Relaxed structures from a DFT study of Cd on Ge's site in GeO2 (P3121)

They can include metastable forms and reference structures, such as a clean host or a free molecule. Learned potentials proposed many of the starting structures, and made any amorphous part.

A periodic cell (1 Cd, 23 Ge and 48 O atoms, charge +2), relaxed in DD-RSH-CAM with forces of up to 0.17 eV/Å left:
72
Lattice="-4.9875 -8.6387 0 -9.9751 0 0 0 0 -11.3487" pbc="T T T"
Ge -11.142 -2.028 -11.308
O -7.005 -0.426 -11.23
O -9.264 -4.772 -10.767
O -4.212 -4.68 -10.785
O -1.813 -0.51 -10.83
Cd -11.222 -7.487 -10.297
O -8.812 -7.394 -10.091
O -6.277 -2.94 -10.01
O -11.228 -3.067 -9.93
Ge -7.727 -8.626 -9.484
Ge -5.267 -4.207 -9.493
Ge -10.165 -4.284 -9.388
O -6.247 -5.522 -8.985
O -11.059 -5.726 -8.875
O -3.776 -1.195 -8.872
O -8.121 -1.155 -8.636
O -13.003 -8.532 -8.157
O -6.726 -8.087 -8.209
O -4.253 -3.808 -8.167
O -11.612 -8.257 -8.106
O -9.144 -3.776 -8.124
Ge -6.165 -6.575 -7.628
Ge -3.632 -2.325 -7.583
Ge -11.121 -6.693 -7.391
Ge -8.457 -2.383 -7.392
O -4.555 -6.709 -7.073
O -2.002 -2.566 -7.095
O -9.517 -6.973 -6.93
O -6.974 -2.87 -6.696
O -7.023 -6.063 -6.232
O -12.07 -6.031 -6.171
O -4.468 -1.751 -6.189
O -9.485 -1.701 -6.21
Ge -1.138 -1.959 -5.741
Ge -8.594 -6.321 -5.622
Ge -3.718 -6.298 -5.65
Ge -6.027 -2.015 -5.547
O -9.222 -4.795 -5.167
O -6.775 -0.519 -5.173
O -1.787 -0.468 -5.194
O -4.207 -4.802 -4.961
O -13.804 -7.464 -4.402
O -11.22 -3.022 -4.396
O -8.71 -7.398 -4.279
O -5.99 -2.91 -4.064
Ge -10.219 -4.295 -3.863
Ge -7.773 -0.073 -3.841
Ge -2.753 -0.107 -3.836
Ge -5.26 -4.388 -3.698
O -11.243 -5.593 -3.393
O -6.38 -5.593 -3.272
O -3.682 -1.449 -3.269
O -8.724 -1.353 -3.23
O -11.732 -8.162 -2.583
O -6.799 -8.283 -2.461
O -9.31 -3.922 -2.462
O -4.2 -4.072 -2.203
Ge -11.172 -6.651 -2.066
Ge -6.267 -6.743 -1.989
Ge -8.657 -2.435 -1.89
Ge -3.66 -2.335 -1.816
O -4.615 -6.719 -1.516
O -7.078 -2.8 -1.341
O -9.711 -6.911 -1.205
O -2.118 -2.737 -1.22
Ge -3.792 -5.363 -0.906
O -12.144 -5.911 -0.795
O -7.069 -6.096 -0.619
O -9.566 -1.844 -0.558
O -4.632 -1.765 -0.57
Ge -6.301 -1.923 -0.064
Ge -8.645 -6.233 -0.033

A periodic cell (1 Cd, 23 Ge and 48 O atoms, charge +1, net moment 1 μB), relaxed in DD-RSH-CAM with forces of up to 0.19 eV/Å left:
72
Lattice="-4.9875 -8.6387 0 -9.9751 0 0 0 0 -11.3487" pbc="T T T"
O -4.638 -4.368 -11.266
O -9.138 -4.783 -10.754
O -1.501 -0.478 -10.751
O -8.621 -7.425 -10.057
O -11.199 -3.136 -10.088
O -4.187 -6.236 -9.918
O -6.068 -3.077 -9.878
Ge -2.622 -0.042 -9.511
O -11.386 -8.402 -9.429
Ge -5.125 -4.545 -9.424
Ge -10.14 -4.321 -9.436
Cd -14.142 -8.183 -9.033
O -11.159 -5.63 -8.959
O -8.941 -1.529 -8.96
O -3.581 -1.33 -8.957
O -6.411 -5.42 -8.689
O -3.999 -3.99 -8.254
O -11.807 -8.129 -8.223
O -6.57 -8.117 -8.233
O -9.265 -4.009 -7.998
Ge -11.045 -6.617 -7.588
Ge -8.653 -2.442 -7.577
Ge -3.561 -2.445 -7.644
Ge -6.262 -6.597 -7.467
O -9.474 -6.934 -7.011
O -4.595 -6.903 -7.048
O -7.036 -2.623 -7.019
O -1.975 -2.627 -7.02
O -4.514 -1.825 -6.36
O -12.018 -6.196 -6.257
O -9.468 -1.787 -6.184
O -7.061 -6.124 -6.055
Ge -13.617 -6.385 -5.682
Ge -11.09 -1.966 -5.688
Ge -6.102 -2.001 -5.734
Ge -8.709 -6.285 -5.605
O -4.201 -4.862 -5.158
O -1.748 -0.425 -5.238
O -9.35 -4.785 -5.128
O -6.639 -0.477 -5.135
O -13.714 -7.505 -4.39
O -6.119 -3.04 -4.362
O -8.783 -7.38 -4.293
O -11.219 -2.963 -4.285
Ge -2.709 0 -3.883
Ge -10.257 -4.279 -3.758
Ge -5.143 -4.326 -3.824
Ge -7.641 -0.069 -3.794
O -3.65 -1.327 -3.364
O -6.194 -5.558 -3.263
O -11.28 -5.555 -3.239
O -8.509 -1.425 -3.214
O -6.737 -8.192 -2.527
O -4.109 -3.877 -2.51
O -11.788 -8.126 -2.41
O -9.234 -3.931 -2.425
Ge -6.181 -6.681 -1.974
Ge -3.477 -2.343 -2.01
Ge -11.195 -6.609 -1.89
Ge -8.488 -2.49 -1.871
O -4.572 -6.876 -1.383
O -1.9 -2.525 -1.383
O -9.624 -6.878 -1.278
O -6.904 -2.933 -1.346
O -4.493 -1.773 -0.718
O -7.048 -6.089 -0.617
O -12.116 -5.918 -0.584
O -9.346 -1.801 -0.555
Ge -3.797 -5.901 -0.226
Ge -5.688 -2.867 -0.169
Ge -8.638 -6.299 -0.004
Ge -10.957 -2.01 -0.011

A periodic cell (1 Cd, 23 Ge and 48 O atoms), relaxed in DD-RSH-CAM:
72
Lattice="-4.9875 -8.6387 0 -9.9751 0 0 0 0 -11.3487" pbc="T T T"
Ge -11.193 -2.135 -11.289
O -4.375 -4.482 -10.982
Ge -6.023 -1.648 -10.966
O -9.032 -4.713 -10.706
O -1.575 -0.575 -10.635
O -6.48 -0.072 -10.166
O -8.618 -7.388 -10.084
O -11.302 -3.291 -10.033
O -13.843 -6.817 -9.901
O -6.095 -2.821 -9.748
Cd -9.092 -0.132 -9.712
Ge -5.169 -4.246 -9.47
Ge -10.141 -4.409 -9.419
Ge -2.686 -0.013 -9.444
O -11.051 -5.864 -9.208
O -8.954 -1.993 -9.062
O -6.274 -5.441 -8.918
O -3.656 -1.295 -8.874
O -11.42 -8.623 -8.74
O -6.641 -8.106 -8.195
O -4.103 -3.926 -8.152
Ge -11.049 -7.012 -7.963
O -9.42 -4.199 -7.866
Ge -6.21 -6.548 -7.606
Ge -8.717 -2.639 -7.527
Ge -3.6 -2.403 -7.548
O -9.544 -7.132 -7.11
O -4.663 -6.886 -6.987
O -7.091 -2.747 -6.978
O -2.023 -2.602 -6.918
O -12.043 -6.512 -6.639
O -7.181 -6.01 -6.315
O -4.58 -1.808 -6.278
O -9.497 -1.779 -6.236
Ge -13.534 -6.363 -5.803
Ge -8.772 -6.336 -5.772
Ge -6.169 -2.085 -5.699
Ge -11.086 -1.936 -5.62
O -9.302 -4.816 -5.158
O -3.983 -4.816 -5.136
O -6.709 -0.576 -5.099
O -1.781 -0.442 -5.116
O -13.573 -7.364 -4.408
O -8.767 -7.364 -4.385
O -6.155 -3.182 -4.386
O -11.057 -2.918 -4.213
Ge -12.602 -8.617 -3.77
Ge -7.756 -8.612 -3.784
Ge -5.06 -4.379 -3.846
Ge -10.055 -4.222 -3.731
O -6.039 -5.698 -3.359
O -11.121 -5.445 -3.196
O -3.77 -1.237 -3.191
O -8.632 -1.184 -3.105
O -11.648 -8.056 -2.456
O -6.784 -8.151 -2.438
O -8.993 -3.764 -2.43
O -4.325 -3.781 -2.407
Ge -6.075 -6.669 -1.946
Ge -11.12 -6.532 -1.877
Ge -3.753 -2.273 -1.817
Ge -8.546 -2.234 -1.752
O -4.493 -6.863 -1.322
O -9.533 -6.787 -1.289
O -2.145 -2.58 -1.294
O -7.033 -2.075 -0.955
O -6.98 -5.995 -0.647
O -12.057 -5.852 -0.62
O -9.613 -1.754 -0.495
O -4.509 -1.523 -0.442
Ge -8.55 -6.223 -0.007
Ge -3.683 -6.026 -0.026

A periodic cell (1 Cd, 23 Ge and 48 O atoms, charge -1, net moment 1 μB), relaxed in DD-RSH-CAM with forces of up to 0.12 eV/Å left:
72
Lattice="-4.9875 -8.6387 0 -9.9751 0 0 0 0 -11.3487" pbc="T T T"
Ge -11.057 -2.096 -11.293
O -6.598 -0.224 -11.1
O -4.325 -4.488 -10.975
O -1.65 -0.565 -10.772
O -9.226 -4.838 -10.749
O -8.604 -7.392 -10.025
O -4.157 -6.965 -9.991
O -11.269 -3.232 -10.019
O -6.193 -2.784 -10.037
Cd -8.142 -0.109 -9.701
Ge -5.241 -4.127 -9.561
Ge -7.573 -8.631 -9.458
Ge -10.215 -4.438 -9.402
O -11.201 -5.768 -8.899
O -6.289 -5.343 -8.923
O -9.185 -1.629 -8.832
O -3.608 -1.205 -8.827
O -6.615 -8.044 -8.169
O -4.222 -3.79 -8.206
O -9.32 -4.14 -7.962
O -11.642 -8.289 -7.882
Ge -6.049 -6.506 -7.685
Ge -11.038 -6.672 -7.461
Ge -8.744 -2.556 -7.524
Ge -3.623 -2.335 -7.545
O -4.451 -6.76 -7.101
O -7.078 -2.654 -7.055
O -9.425 -6.905 -6.963
O -2.061 -2.649 -6.912
O -6.924 -6.006 -6.264
O -4.592 -1.733 -6.258
O -11.964 -6.097 -6.14
O -9.472 -2.013 -6.048
Ge -8.503 -6.267 -5.658
Ge -3.64 -6.261 -5.681
Ge -6.208 -1.986 -5.739
Ge -11.106 -2.088 -5.58
O -6.847 -0.494 -5.175
O -4.221 -4.749 -5.132
O -1.654 -0.531 -5.096
O -9.192 -4.825 -5.043
O -13.781 -7.394 -4.399
O -8.585 -7.379 -4.352
O -6.225 -3.014 -4.361
O -11.243 -3.152 -4.239
Ge -5.217 -4.279 -3.808
Ge -7.781 -0.014 -3.809
Ge -2.63 -0.025 -3.78
Ge -10.175 -4.386 -3.697
O -6.26 -5.546 -3.304
O -8.761 -1.274 -3.18
O -3.616 -1.312 -3.245
O -11.179 -5.646 -3.145
O -11.766 -8.177 -2.509
O -4.212 -3.85 -2.489
O -6.662 -8.156 -2.449
O -9.165 -3.882 -2.402
Ge -6.128 -6.605 -1.951
Ge -8.555 -2.371 -1.862
Ge -3.544 -2.387 -1.898
Ge -11.201 -6.727 -1.792
O -4.502 -6.692 -1.461
O -6.923 -2.554 -1.392
O -9.572 -6.949 -1.295
O -1.936 -2.633 -1.346
O -7.056 -6.035 -0.625
O -4.398 -1.719 -0.587
O -12.083 -6.009 -0.514
O -9.441 -1.839 -0.478
Ge -6.051 -1.763 -0.095
Ge -8.629 -6.322 -0.011
Ge -3.764 -6.086 -0.005

A periodic cell (1 Cd, 23 Ge and 48 O atoms, charge -2), relaxed in DD-RSH-CAM with forces of up to 0.11 eV/Å left:
72
Lattice="-4.9875 -8.6387 0 -9.9751 0 0 0 0 -11.3487" pbc="T T T"
Ge -3.789 -6.12 -11.335
Ge -11.045 -2.127 -11.251
O -6.678 -0.215 -11.163
O -4.336 -4.509 -10.962
O -1.635 -0.581 -10.77
O -9.274 -4.866 -10.738
O -6.213 -2.777 -10.065
O -8.564 -7.398 -10.042
O -4.202 -7.029 -10.008
O -11.271 -3.256 -9.977
Ge -5.261 -4.108 -9.569
Cd -12.916 -8.615 -9.458
Ge -7.532 -8.622 -9.451
Ge -10.244 -4.498 -9.356
O -6.297 -5.335 -8.932
O -9.15 -1.587 -8.896
O -11.211 -5.813 -8.845
O -3.558 -1.209 -8.839
O -6.591 -8.027 -8.155
O -4.256 -3.761 -8.208
O -9.288 -4.117 -7.98
O -11.653 -8.388 -7.77
Ge -6.038 -6.477 -7.675
Ge -8.733 -2.515 -7.586
Ge -11.072 -6.866 -7.46
Ge -3.626 -2.319 -7.548
O -4.439 -6.688 -7.103
O -7.081 -2.663 -7.067
O -9.404 -6.907 -6.996
O -2.071 -2.661 -6.909
O -6.928 -5.984 -6.267
O -4.579 -1.711 -6.259
O -11.898 -6.068 -6.13
O -9.473 -1.996 -6.094
Ge -6.213 -1.944 -5.783
Ge -8.519 -6.269 -5.694
Ge -13.54 -6.248 -5.696
Ge -11.093 -2.095 -5.597
O -4.15 -4.743 -5.111
O -6.807 -0.502 -5.09
O -1.644 -0.54 -5.101
O -9.188 -4.834 -5.038
O -13.787 -7.398 -4.43
O -8.579 -7.38 -4.375
O -6.207 -3.021 -4.426
O -11.224 -3.148 -4.245
Ge -5.197 -4.262 -3.839
Ge -7.809 -0.013 -3.798
Ge -2.627 -0.022 -3.796
Ge -10.183 -4.406 -3.709
O -6.245 -5.527 -3.33
O -8.801 -1.271 -3.173
O -3.594 -1.31 -3.233
O -11.197 -5.643 -3.125
O -11.813 -8.161 -2.492
O -6.667 -8.132 -2.468
O -4.229 -3.828 -2.49
O -9.163 -3.903 -2.421
Ge -6.138 -6.578 -1.973
Ge -8.572 -2.387 -1.873
Ge -3.552 -2.379 -1.878
Ge -11.23 -6.728 -1.77
O -4.521 -6.674 -1.468
O -6.934 -2.565 -1.422
O -9.603 -6.969 -1.284
O -1.96 -2.649 -1.297
O -7.093 -6.002 -0.669
O -4.435 -1.699 -0.595
O -12.111 -5.994 -0.505
O -9.451 -1.895 -0.485
Ge -6.099 -1.74 -0.117
Ge -8.646 -6.324 -0.016

A periodic cell (1 Cd, 23 Ge and 48 O atoms, charge -1, net moment 1 μB), relaxed in DD-RSH-CAM with forces of up to 0.13 eV/Å left:
72
Lattice="-4.9875 -8.6387 0 -9.9751 0 0 0 0 -11.3487" pbc="T T T"
Ge -11.049 -2.134 -11.234
O -4.341 -4.485 -10.97
O -6.683 -0.34 -11.018
O -1.626 -0.588 -10.753
O -9.237 -4.848 -10.728
O -8.59 -7.42 -10.083
O -4.204 -6.967 -10.042
O -11.292 -3.29 -9.99
O -6.2 -2.857 -10.018
Ge -7.566 -8.636 -9.462
Ge -5.222 -4.193 -9.515
Ge -10.244 -4.511 -9.361
Cd -13.148 -8.507 -9.192
O -11.184 -5.857 -8.874
O -6.291 -5.381 -8.889
O -9.128 -1.673 -8.949
O -3.6 -1.239 -8.887
O -6.61 -8.063 -8.164
O -4.221 -3.797 -8.177
O -9.328 -4.144 -7.948
O -11.563 -8.434 -7.836
Ge -6.059 -6.53 -7.632
Ge -8.749 -2.55 -7.578
Ge -3.631 -2.314 -7.558
Ge -11.03 -6.893 -7.476
O -4.446 -6.777 -7.089
O -7.098 -2.656 -7.052
O -9.375 -6.931 -6.985
O -2.064 -2.609 -6.934
O -4.584 -1.701 -6.275
O -11.897 -6.116 -6.168
O -6.917 -6.02 -6.221
O -9.489 -1.916 -6.131
Ge -6.214 -1.925 -5.784
Ge -13.532 -6.271 -5.7
Ge -8.526 -6.26 -5.675
Ge -11.105 -2.027 -5.618
O -9.194 -4.795 -5.088
O -4.143 -4.757 -5.138
O -6.772 -0.471 -5.069
O -1.68 -0.482 -5.117
O -13.751 -7.377 -4.391
O -6.196 -3.012 -4.435
O -8.609 -7.328 -4.323
O -11.218 -3.084 -4.264
Ge -5.187 -4.26 -3.866
Ge -12.764 -8.636 -3.77
Ge -7.629 -8.619 -3.79
Ge -10.192 -4.365 -3.766
O -6.241 -5.508 -3.334
O -11.217 -5.611 -3.198
O -8.786 -1.263 -3.187
O -3.603 -1.277 -3.233
O -6.665 -8.118 -2.464
O -4.234 -3.811 -2.502
O -11.834 -8.148 -2.402
O -9.187 -3.905 -2.444
Ge -6.128 -6.564 -1.985
Ge -8.63 -2.385 -1.894
Ge -3.535 -2.366 -1.908
Ge -11.204 -6.654 -1.83
O -4.502 -6.663 -1.493
O -6.979 -2.529 -1.426
O -9.59 -6.921 -1.309
O -1.963 -2.637 -1.293
O -7.064 -5.983 -0.664
O -4.456 -1.692 -0.619
O -12.078 -5.992 -0.515
O -9.46 -1.887 -0.486
Ge -6.06 -1.952 -0.107
Ge -8.624 -6.303 -0.028
Ge -3.767 -6.079 -0.034

A periodic cell (24 Ge and 48 O atoms), relaxed in HSE06 with forces of up to 0.16 eV/Å left:
72
Lattice="-4.9875 -8.6387 0 -9.9751 0 0 0 0 -11.3487" pbc="T T T"
Ge -3.629 -6.26 -11.34
Ge -11.103 -1.958 -11.34
O -9.231 -4.734 -10.828
O -4.24 -4.717 -10.816
O -6.745 -0.39 -10.829
O -1.723 -0.412 -10.822
O -13.753 -7.329 -9.971
O -8.723 -7.326 -9.972
O -11.25 -3.025 -9.969
O -6.247 -2.982 -9.975
Ge -12.722 -8.625 -9.452
Ge -7.696 -8.623 -9.451
Ge -10.217 -4.322 -9.453
Ge -5.23 -4.285 -9.45
O -11.234 -5.628 -8.929
O -6.261 -5.579 -8.925
O -8.757 -1.288 -8.929
O -3.734 -1.278 -8.921
O -11.729 -8.222 -8.078
O -6.694 -8.2 -8.091
O -9.22 -3.902 -8.089
O -4.23 -3.878 -8.084
Ge -11.094 -6.691 -7.557
Ge -6.105 -6.656 -7.563
Ge -8.607 -2.365 -7.569
Ge -3.61 -2.347 -7.553
O -4.459 -6.869 -7.055
O -6.962 -2.591 -7.059
O -9.453 -6.931 -7.048
O -1.976 -2.601 -7.025
O -11.938 -6.051 -6.172
O -6.966 -6.031 -6.185
O -9.448 -1.733 -6.178
O -4.478 -1.694 -6.191
Ge -8.607 -6.275 -5.674
Ge -3.611 -6.255 -5.665
Ge -11.088 -1.954 -5.657
Ge -6.118 -1.944 -5.677
O -9.234 -4.742 -5.155
O -6.749 -0.414 -5.151
O -4.201 -4.712 -5.132
O -1.725 -0.412 -5.147
O -13.752 -7.338 -4.31
O -8.739 -7.341 -4.303
O -11.228 -3.015 -4.283
O -6.254 -3.015 -4.311
Ge -12.727 -8.636 -3.781
Ge -7.71 -8.637 -3.781
Ge -10.209 -4.326 -3.773
Ge -5.223 -4.306 -3.78
O -6.24 -5.621 -3.278
O -8.768 -1.293 -3.251
O -3.744 -1.304 -3.266
O -11.237 -5.62 -3.248
O -11.738 -8.221 -2.409
O -6.73 -8.216 -2.404
O -9.2 -3.913 -2.413
O -4.263 -3.887 -2.388
Ge -11.114 -6.689 -1.879
Ge -6.113 -6.675 -1.897
Ge -8.609 -2.368 -1.888
Ge -3.625 -2.353 -1.882
O -9.477 -6.94 -1.355
O -4.475 -6.902 -1.372
O -6.962 -2.571 -1.379
O -1.988 -2.6 -1.362
O -11.961 -6.037 -0.503
O -6.977 -6.016 -0.535
O -9.459 -1.745 -0.503
O -4.475 -1.682 -0.517
Ge -8.609 -6.269 -0.003
Ge -6.114 -1.922 -0.002

A periodic cell (1 Cd, 23 Ge and 48 O atoms, charge +3, net moment 1 μB), relaxed in HSE06 with forces of up to 0.26 eV/Å left:
72
Lattice="-4.9875 -8.6387 0 -9.9751 0 0 0 0 -11.3487" pbc="T T T"
Ge -11.068 -2.029 -11.286
O -7.031 -0.477 -11.103
O -9.289 -4.727 -10.829
O -4.046 -4.587 -10.788
O -1.65 -0.452 -10.798
O -6.373 -3.06 -10.091
Cd -10.712 -8.085 -9.962
O -8.65 -7.321 -10.025
O -11.198 -3.026 -9.848
Ge -5.268 -4.266 -9.567
Ge -7.586 -8.621 -9.437
Ge -10.248 -4.406 -9.417
O -6.147 -5.695 -9.102
O -8.655 -1.033 -9.062
O -11.169 -5.85 -8.979
O -3.835 -1.115 -8.944
O -8.543 -0.037 -8.474
O -6.638 -8.184 -8.059
O -9.181 -4.168 -8.057
O -4.388 -3.802 -8.14
O -11.625 -8.321 -7.908
Ge -6.051 -6.6 -7.624
Ge -3.763 -2.281 -7.624
Ge -11.186 -6.679 -7.403
O -2.122 -2.537 -7.124
O -9.526 -6.965 -6.961
O -4.437 -6.739 -7.028
Ge -8.713 -3.309 -6.665
O -7.047 -2.919 -6.704
O -6.985 -5.937 -6.299
O -12 -5.827 -6.162
O -9.599 -1.919 -6.176
O -4.587 -1.613 -6.245
Ge -8.546 -6.336 -5.697
Ge -1.31 -1.95 -5.717
Ge -3.651 -6.145 -5.601
Ge -6.139 -1.931 -5.566
O -9.134 -4.607 -5.334
O -6.878 -0.413 -5.193
O -1.802 -0.388 -5.169
O -4.22 -4.605 -5.034
O -11.413 -3.09 -4.391
O -13.772 -7.251 -4.272
O -8.671 -7.242 -4.232
O -6.116 -2.838 -4.065
Ge -10.274 -4.274 -3.891
Ge -12.799 -8.615 -3.789
Ge -2.749 -0.009 -3.764
Ge -5.27 -4.287 -3.704
O -11.028 -5.784 -3.576
O -6.331 -5.585 -3.312
O -8.839 -1.278 -3.273
O -3.745 -1.35 -3.259
O -11.725 -8.21 -2.482
O -9.289 -3.923 -2.535
O -6.752 -8.254 -2.384
O -4.186 -3.996 -2.213
Ge -11.057 -6.677 -2.071
Ge -6.182 -6.684 -1.958
Ge -8.652 -2.401 -1.953
Ge -3.639 -2.262 -1.789
O -4.516 -6.727 -1.463
O -7.027 -2.787 -1.494
O -9.552 -6.993 -1.262
O -2.046 -2.657 -1.262
O -11.971 -5.69 -0.937
Ge -3.675 -5.33 -0.919
O -6.977 -5.961 -0.591
O -9.462 -1.861 -0.518
O -4.611 -1.707 -0.502
Ge -8.585 -6.189 -0.052
Ge -6.327 -1.975 -0.119

A periodic cell (1 Cd, 23 Ge and 48 O atoms, charge +1, net moment 1 μB), relaxed in HSE06 with forces of up to 0.31 eV/Å left:
72
Lattice="-4.9875 -8.6387 0 -9.9751 0 0 0 0 -11.3487" pbc="T T T"
Ge -8.623 -6.274 -11.344
O -4.588 -4.341 -11.252
O -9.143 -4.724 -10.788
O -1.526 -0.431 -10.781
O -11.267 -3.128 -10.076
O -8.669 -7.381 -10.001
O -4.186 -6.267 -9.902
O -6.103 -3.078 -9.854
O -11.375 -8.427 -9.481
Ge -2.666 -0.044 -9.508
Ge -5.135 -4.57 -9.411
Ge -10.164 -4.312 -9.434
Cd -14.163 -8.23 -9.092
O -11.193 -5.653 -8.988
O -8.943 -1.586 -9.019
O -3.652 -1.361 -9.001
O -6.466 -5.448 -8.697
O -11.771 -8.209 -8.233
O -6.587 -8.189 -8.188
O -4.004 -4.041 -8.2
O -9.271 -4.046 -7.971
Ge -11.026 -6.642 -7.598
Ge -8.636 -2.453 -7.585
Ge -3.558 -2.456 -7.642
Ge -6.266 -6.631 -7.45
O -4.565 -6.931 -7.072
O -6.987 -2.654 -7.053
O -1.928 -2.626 -7.066
O -9.424 -6.958 -7.029
O -4.468 -1.792 -6.316
O -11.971 -6.175 -6.229
O -9.425 -1.734 -6.175
O -7.023 -6.106 -6.005
Ge -13.606 -6.366 -5.684
Ge -6.093 -1.991 -5.731
Ge -11.077 -1.93 -5.7
Ge -8.706 -6.254 -5.594
O -1.752 -0.365 -5.269
O -4.219 -4.815 -5.199
O -9.341 -4.717 -5.153
O -6.644 -0.431 -5.172
O -13.748 -7.471 -4.355
O -6.175 -3.02 -4.327
O -11.257 -2.927 -4.273
O -8.828 -7.339 -4.248
Ge -7.715 -8.62 -3.883
Ge -10.28 -4.262 -3.754
Ge -5.168 -4.327 -3.822
Ge -7.656 -0.067 -3.795
O -3.702 -1.329 -3.406
O -11.312 -5.579 -3.273
O -6.232 -5.584 -3.272
O -8.566 -1.439 -3.254
O -6.745 -8.239 -2.483
O -4.108 -3.902 -2.493
O -11.773 -8.183 -2.376
O -9.251 -3.961 -2.386
Ge -6.162 -6.704 -1.952
Ge -3.484 -2.331 -2.022
Ge -11.163 -6.634 -1.898
Ge -8.495 -2.485 -1.867
O -4.516 -6.908 -1.402
O -6.88 -2.924 -1.379
O -1.877 -2.545 -1.423
O -9.554 -6.904 -1.319
O -4.478 -1.709 -0.7
O -6.987 -6.075 -0.555
O -12.048 -5.92 -0.548
O -9.332 -1.754 -0.53
Ge -3.759 -5.904 -0.22
Ge -5.683 -2.827 -0.15
Ge -10.972 -1.997 -0.014

A periodic cell (1 Cd, 23 Ge and 48 O atoms, charge +2), relaxed in r2SCAN with forces of up to 0.49 eV/Å left:
72
Lattice="-4.9875 -8.6387 0 -9.9751 0 0 0 0 -11.3487" pbc="T T T"
Ge -1.137 -1.967 -11.321
O -7.088 -0.417 -11.29
O -9.33 -4.682 -10.851
O -1.803 -0.39 -10.898
O -4.115 -4.634 -10.743
Cd -11.287 -7.476 -10.303
O -8.866 -7.327 -10.015
O -11.301 -2.966 -9.866
O -6.348 -2.945 -9.938
Ge -7.76 -8.63 -9.477
Ge -5.287 -4.248 -9.463
Ge -10.237 -4.274 -9.39
O -6.307 -5.622 -9.043
O -11.183 -5.731 -8.899
O -3.849 -1.269 -8.946
O -8.295 -1.192 -8.788
O -13.094 -8.556 -8.24
O -11.554 -8.361 -8.099
O -6.73 -8.215 -8.112
O -9.154 -3.905 -8.07
O -4.269 -3.918 -8.061
Ge -6.149 -6.632 -7.604
Ge -3.611 -2.363 -7.578
Ge -11.101 -6.743 -7.385
Ge -8.473 -2.415 -7.425
O -4.463 -6.752 -7.13
O -1.924 -2.615 -7.131
O -9.416 -6.98 -7.006
O -6.887 -2.869 -6.832
O -9.417 -1.648 -6.154
O -11.982 -5.991 -6.097
O -6.926 -6.007 -6.148
O -4.382 -1.687 -6.134
Ge -1.129 -1.906 -5.725
Ge -8.578 -6.257 -5.615
Ge -3.695 -6.25 -5.639
Ge -6.021 -1.973 -5.582
O -6.803 -0.426 -5.273
O -9.228 -4.671 -5.219
O -1.8 -0.347 -5.247
O -4.21 -4.677 -5.027
O -13.883 -7.399 -4.322
O -11.305 -2.936 -4.305
O -8.81 -7.323 -4.216
O -6.139 -2.882 -4.055
Ge -7.809 -0.075 -3.857
Ge -10.267 -4.272 -3.847
Ge -2.812 -0.079 -3.837
Ge -5.317 -4.375 -3.711
O -11.337 -5.617 -3.443
O -6.427 -5.656 -3.299
O -3.803 -1.458 -3.327
O -8.794 -1.409 -3.287
O -11.678 -8.277 -2.569
O -6.819 -8.38 -2.392
O -9.313 -4.015 -2.39
O -4.206 -4.082 -2.197
Ge -11.107 -6.705 -2.092
Ge -6.239 -6.797 -1.948
Ge -8.614 -2.472 -1.881
Ge -3.643 -2.316 -1.81
O -4.532 -6.831 -1.499
O -6.976 -2.868 -1.377
O -9.556 -6.986 -1.311
O -2.026 -2.746 -1.303
Ge -3.743 -5.39 -0.899
O -12.039 -5.926 -0.744
O -6.965 -6.032 -0.533
O -9.462 -1.791 -0.489
O -4.545 -1.714 -0.461
Ge -8.622 -6.192 -0.032
Ge -6.28 -1.918 -0.039

A periodic cell (1 Cd, 23 Ge and 48 O atoms), relaxed in r2SCAN with forces of up to 0.29 eV/Å left:
72
Lattice="-4.9875 -8.6387 0 -9.9751 0 0 0 0 -11.3487" pbc="T T T"
Ge -8.541 -6.175 -11.347
Ge -1.224 -2.091 -11.314
O -4.37 -4.418 -11.019
Ge -5.993 -1.642 -10.999
O -9.046 -4.593 -10.765
O -1.613 -0.462 -10.734
O -6.488 -0.01 -10.233
O -8.721 -7.315 -9.998
O -11.431 -3.233 -9.995
O -3.923 -6.779 -9.839
O -6.183 -2.803 -9.713
Cd -9.096 -0.141 -9.666
Ge -5.217 -4.264 -9.472
Ge -10.171 -4.338 -9.411
Ge -2.743 -0.007 -9.449
O -11.117 -5.837 -9.257
O -9.045 -2.084 -9.077
O -6.382 -5.486 -8.958
O -3.748 -1.349 -8.942
O -6.452 -0.011 -8.712
O -6.636 -8.218 -8.138
O -4.126 -4.021 -8.094
Ge -11.016 -6.989 -7.955
O -9.396 -4.292 -7.806
Ge -6.185 -6.596 -7.596
Ge -3.576 -2.44 -7.55
Ge -8.681 -2.682 -7.489
O -9.438 -7.182 -7.155
O -4.565 -6.976 -7.056
O -6.98 -2.777 -7.034
O -1.916 -2.629 -7.007
O -11.914 -6.4 -6.534
O -7.08 -5.978 -6.222
O -4.473 -1.77 -6.192
O -9.39 -1.723 -6.162
Ge -13.508 -6.323 -5.801
Ge -8.753 -6.296 -5.768
Ge -6.133 -2.046 -5.677
Ge -11.061 -1.887 -5.631
O -9.281 -4.704 -5.202
O -4.029 -4.721 -5.208
O -6.695 -0.458 -5.178
O -1.787 -0.334 -5.186
O -13.639 -7.294 -4.33
O -8.86 -7.31 -4.317
O -6.256 -3.119 -4.288
O -11.159 -2.868 -4.168
Ge -12.63 -8.615 -3.768
Ge -7.801 -8.615 -3.788
Ge -5.132 -4.399 -3.848
Ge -10.114 -4.216 -3.727
O -6.15 -5.765 -3.406
O -11.216 -5.51 -3.293
O -3.86 -1.303 -3.277
O -8.704 -1.254 -3.19
O -6.802 -8.266 -2.366
O -11.65 -8.163 -2.37
O -9.027 -3.866 -2.356
O -4.327 -3.905 -2.354
Ge -6.06 -6.728 -1.929
Ge -11.103 -6.562 -1.887
Ge -8.529 -2.272 -1.76
Ge -3.736 -2.326 -1.842
O -4.402 -6.93 -1.376
O -9.445 -6.821 -1.363
O -2.057 -2.638 -1.402
O -6.915 -2.172 -1.074
O -6.889 -5.973 -0.561
O -11.974 -5.803 -0.568
O -9.545 -1.684 -0.441
O -4.4 -1.485 -0.414
Ge -3.663 -6.018 -0.021
